DFT results

Within r2SCAN meta-GGA, CrB-type NbB (Cmcm) (+2% biaxial strain in the (010) plane) is found to have a computed band gap of 0.00 eV. When unstrained NbB (Cmcm) is measured, the band gap is 0 eV (a metal, no gap).
Within LDA+U, TaOBr3 (tantalum(V) oxybromide) (Aem2) is found to have a computed band gap of 2.03 eV.
Fe3Sn2 (R-3m) (ε_biax = +3% in the (0001) plane, all other strains zero) was studied in mBEEF, where its computed band gap equals 0.00 eV.
Ag2ZnSnSe3Te (Cm) was studied in HSE06 hybrid DFT, where its computed band gap equals 0.59 eV.
Ni2PtAl3 (P3m1) was studied in r²SCAN+SOC, where its computed band gap equals 0.00 eV.
β-copper(I) gallium oxide (under biaxial strain of -1.6% in the (010) plane) was studied in HSE06 hybrid DFT, where its computed band gap equals 1.03 eV. In experiments on unstrained CuGaO2 (Pna21), the band gap is 1.47 eV (powder, diffuse reflectance absorption edge).
Within DD-r²SCANH, C7H10N2O2 (P-1) (at 6 GPa) is found to have a computed band gap of 7.28 eV.
In4PBi2Sb (I-4) was studied in HSE06 hybrid DFT, where its computed band gap equals 0.00 eV.